Computed values

* C6H8B2O4 (P-1), +2.4% biaxial strain in the (010) plane, other dimensions held: r2SCAN+D3(BJ) theoretical smallest direct gap 3.620 eV
* CS2 (P42/mnm): HSE06+D3(BJ) theoretical smallest direct gap 3.808 eV
* GeS₂ (P4₂/nmc, No. 137), pressurized to 2 GPa: HSE06+D3 theoretical smallest direct gap 2.616 eV, hole effective mass mh* harmonically averaged over directions 1.101 m_0
* Ga3AlSe3S (P3m1), +1.5% biaxial strain in the (0001) plane: rev-vdW-DF2 theoretical smallest direct gap 0.696 eV
* barium gallium oxide (BaGa₄O₇) (Pmn2₁, No. 31), -0.5% equibiaxial strain in (001): r2SCAN theoretical smallest direct gap 3.402 eV
* scandium bismuth sulfide (ScBiS₃) (R3c, No. 161), -2% equibiaxial strain in (0001): HSE06 theoretical smallest direct gap 2.365 eV, energy difference ΔE with respect to the unstrained lattice 6.929 meV/atom, ⟨σ∥⟩ (tension positive) -2.252 GPa
* CF2OS (P21/c): optB86b-vdW theoretical smallest direct gap 3.411 eV
* LaSeCl (Pnma, No. 62): SCAN theoretical smallest direct gap 1.705 eV
* AgInTeS (I2₁2₁2₁, No. 24), uniaxial [100] strain of +1%: r2SCAN theoretical smallest direct gap 0.689 eV
* Bi₂GeO₅ (Cmc2₁, No. 36), uniaxial [010] strain of -3.6%: PBE0-1/3 theoretical smallest direct gap 5.360 eV [observed: Bi2GeO5 (orthorhombic, Cmc21): optical gap = 3.35 eV (powder, nanostructure, from absorption edge near 370 nm, nanosheet microflowers, UV-vis diffuse reflectance)]
* Mg₂SiO₄ (P3̄m1, No. 164), -0.8% equibiaxial strain in (0001): r2SCANh theoretical smallest direct gap 6.591 eV [observed: unstrained Mg2SiO4 (forsterite, Pnma): optical gap = 7.5 eV (single crystal, onset of absorption, possibly excitonic, band gap may be higher, optical transmission)]
* NaLiBeGeSe₄ (I4̄, No. 82): HSE06 theoretical smallest direct gap 3.457 eV, hole effective mass mh* harmonically averaged over directions 0.614 m_0
* CO₂-III (Cmce, No. 64), uniaxial [100] strain of +2.4%: HSE06+D3 theoretical smallest direct gap 8.720 eV, hole effective mass mh* harmonically averaged over directions 3.184 m_0
* ScCuOSe (R3̄m, No. 166), lattice parameters set to ScCuOS values: HSE06 theoretical smallest direct gap 2.167 eV
* chalcopyrite CuGaS2 (I-42d), -2.4% biaxial strain in the (110) plane: PBEsol theoretical smallest direct gap 0.934 eV [observed: unstrained CuGaS2 (chalcopyrite, I-42d): band gap = 2.43 eV (300 K)]
* IF5 (Cmc21), at 3 GPa: CAM-B3LYP theoretical smallest direct gap 9.333 eV
* sodium silver thallium selenide (NaAg₂TlSe₂) (P3̄m1, No. 164): TPSSh theoretical smallest direct gap 0.516 eV
* stishovite (SiO2) (P42/mnm): PBEsol theoretical smallest direct gap 5.318 eV [observed: optical gap = 8.75 eV (single crystal, 290 K, optical absorption threshold)]
* CsPH (C2/m, No. 12): r2SCAN50 theoretical smallest direct gap 3.566 eV
* magnesium cadmium tin oxide (Mg₂CdSn₃O₆) (Cm, No. 8), [100]–[010] shear strain: +4.5%: rev-vdW-DF2 theoretical smallest direct gap 1.609 eV
* Li₂InAlSSe₃ (P1, No. 1): PBEsol theoretical smallest direct gap 2.282 eV
* barium strontium oxide (BaSr₃O₈) (Fmmm, No. 69), uniaxial strain ∥ [001]: -3%, transverse dimensions constant: HSE06 theoretical smallest direct gap 4.206 eV, energy difference ΔE with respect to the unstrained lattice 10.32 meV/atom, longitudinal stress in uniaxial tension (+) or compression (−) -7.014 GPa
* cesium lithium zirconium fluoride (CsLiZrF₆) (P312, No. 149), biaxially strained by +3% in the (0001) plane, cell otherwise fixed: HSE06 theoretical smallest direct gap 9.081 eV, hole effective mass mh* harmonically averaged over directions 2.729 m_0, energy difference ΔE with respect to the unstrained lattice 4.309 meV/atom, ⟨σ∥⟩ (tension positive) 1.520 GPa
* KMg₄PAs₂ (P4/mmm, No. 123): QSGW theoretical smallest direct gap 2.300 eV
* In5GaAlN7 (R3m), -1% uniaxial strain along [0001]: PBEsol theoretical smallest direct gap 0.694 eV
* InAl3P3As (P3m1): LDA theoretical smallest direct gap 1.473 eV
* Sn₂Zn₂SeTe₃ (P3m1, No. 156): mTASK theoretical smallest direct gap 1.410 eV
* Ti₂Au₂AlIn intermetallic (P4̄m2, No. 115): MS1 theoretical smallest direct gap 0.645 eV
* zirconium platinum selenide (ZrPt₂Se₆) (C2/m, No. 12): vdW-DF-C09 theoretical smallest direct gap 0.666 eV
* CdSrPBr (R3m, No. 160): r2SCAN theoretical smallest direct gap 1.712 eV
* lanthanum scandium indium oxide (La₂ScInO₆) (P2₁/c, No. 14), pressurized to 9 GPa: evGW0@r2SCAN theoretical smallest direct gap 6.604 eV
* B₄SbAsP₂ (Pm, No. 6): evGW0@r2SCAN theoretical smallest direct gap 1.342 eV